1. HgMgSeTe (space group R3m): PBE+D3(BJ) (remark: doubtful: it includes the strain energy of another functional's geometry) ΔEf -0.60 eV per atom
2. tetragonal Ti3C2F (space group P-4m2), N_C center, 1 out of 8: DFT-r2SCAN ΔE_sub -2.01 eV
3. trigonal MgZnO2 (magnesium zinc oxide) (space group P3m1), (11-20)-oriented surface, 6.5 Å thick layer: HSE06@PBE calculated direct band gap 4.002 eV [experiment: MgZnO2 (alloy, P63mc): band gap 4.5 eV (film)]
4. hexagonal WMoS2Se2 (space group P-6m2), neutral Se_S center, 24 atoms/cell: DFT (LDA) calculated largest gap near EF 0.849 eV, calculated energy gap between occupied and unoccupied states 0.849 eV [experiment: WMoS2Se2 (alloy, P63/mmc): optical gap 1.74 eV (nanostructure, UV-Vis absorbance)]
5. tetragonal hafnium titanate (space group P-421m), (100)-oriented surface, 7.1 Å thick layer: SevenNet-l3i5 (machine-learned potential) surface energy σ 0.95 J m⁻²
6. SnSe2, sheet: DFT-PBEsol a 3.798 Å, distance between the outermost atomic planes 3.174 Å
7. trigonal CdHgSSe (space group P3m1): DFT-PBE ΔEf -0.38 eV per atom
8. orthorhombic TiNbO4 (titanium niobium oxide) (space group Pmn21): DFT-PBEsol DOS within ~0.4 eV of EF 0.423 states/eV per atom